At the DFT-r2SCAN level, the (10-10) surface of Fe3GaSn2 in P6/mmm shows a surface energy σ of 1.3 J/m². At the DFT-r2SCAN level, CoBe$_3$ in I4/mmm shows a shear modulus of 110 GPa and a Young's modulus of 269 GPa. At the DFT-r2SCAN level, hcp zirconium (spin polarisation off) shows a mean atomic volume of 24 Å^3/atom. Experimentally, Zr (P63/mmc) has a volume of 23.28 Å³/atom (diffraction). According to DFT-r2SCAN, ErNbSi in P4/nmm has a mean atomic volume of 20 Å^3/atom. According to rev-vdW-DF2, NiAs-type titanium monoantimonide has a mean atomic volume of 22 Å^3/atom. Experiment gives it a volume of 22.91 Å³/atom (diffraction). According to diffusion Monte Carlo on cohesion (with LDA's fixed nodes), Sr$_2$MgTeO$_6$ in C2/m has an E$_{coh}$ (DMC) of 4.78 eV atom⁻¹. According to DFT-r2SCAN, HfZr2C3 in P-3m1 has a net spin moment of 0.0 μB/atom. At the DFT-r2SCAN level, the (100) surface of Ti2NbZn in F-43m shows a surface energy σ of 1.8 J/m². At the DFT-r2SCAN level, the (10-1) surface of K3Ca2SbO6 in C2/m shows a valence band maximum below the vacuum level of 3.8 eV. According to PBEsol with the coupling to phonons, antiperovskite Cr$_3$GaN has an electronic specific heat coefficient γ of 18.80 mJ/(mol K²). According to DFT-HSE06, AgCu2PSe4 in I-42m has a calculated band gap of 1.2 eV. At the DFT-HSE06 level, cubic ruthenium diselenide shows a calculated band gap of 1.3 eV. Measurements on it find a band gap of 0.9 eV.